First-principles data

formula  symmetry  case  theory  atomic volume [Å³/atom]  lab value
V5TiC4  C2/m, No. 12  -  DFT (PBEsol)  10.3  -
fluorite-type scandium dihydride  -  -  DFT (r2SCAN)  9.0  volume 9.12 Å³/atom (diffraction)
ordered Bi2Te2.5Se0.5  Cm, No. 8  -  r2SCAN+rVV10  34.0  -
thorium oxysulfide  P4/nmm, No. 129  -  DFT (r2SCAN)  17.9  volume 17.66 Å³/atom (diffraction)
W2Ta2O11  R-3m, No. 166  -  r2SCAN+rVV10  15.3  -
VCd2BiO6  Cmc21, No. 36  -  DFT (r2SCAN)  14.0  -
4Ha-tantalum diselenide  -  -  r2SCAN+rVV10  22.3  TaSe2 (P63/mmc): volume 21.75 Å³/atom (diffraction)
Mg2B  P-3m1  -  DFT (r2SCAN)  15.8  -
Zr2HfN  Cmc21, No. 36  -  DFT (r2SCAN)  17.9  -
CrB-type CaSi  Cmcm  -  DFT (r2SCAN)  23.6  volume 24.22 Å³/atom (diffraction)
Cu4NdSi2  P42/mnm, No. 136  -  DFT (r2SCAN)  14.9  -
W2Ta3  I4/mmm, No. 139  -  r2SCAN+rVV10  16.9  -
RaBe(AsO4)F  Cc  -  r2SCAN+rVV10  13.7  -
CuNd2Ge3  Fmmm, No. 69  -  DFT (r2SCAN)  21.3  -
Mn13Ge2  P-1, No. 2  -  DFT (r2SCAN)  14.8  -
Sn2Tl2S5  C2/c, No. 15  -  r2SCAN+rVV10  26.0  volume 25.97 Å³/atom (diffraction)
FePO4  Pbca  -  r2SCAN+U  15.9  volume 15.67 Å³/atom (295 K, diffraction)
La2Zn7Ga  P-4m2  -  DFT (r2SCAN)  19.4  -
Ti3ScN4  R-3m, No. 166  -  DFT (r2SCAN)  9.9  -
RbPtAs  P21/c  -  DFT (r2SCAN)  28.1  -
Sc6AsS5  C2/m, No. 12  -  DFT (r2SCAN)  18.1  -
Ta2Se3  P21/m, No. 11  NM calculation  r2SCAN+rVV10  19.9  -
fcc Fe  Fm-3m  -  DFT (r2SCAN)  12.1  volume 11.58 Å³/atom (diffraction)
ZrMo2O8  C2/m  -  rev-vdW-DF2  15.9  ZrMo2O8 (C2/c): volume 13.00 Å³/atom (diffraction)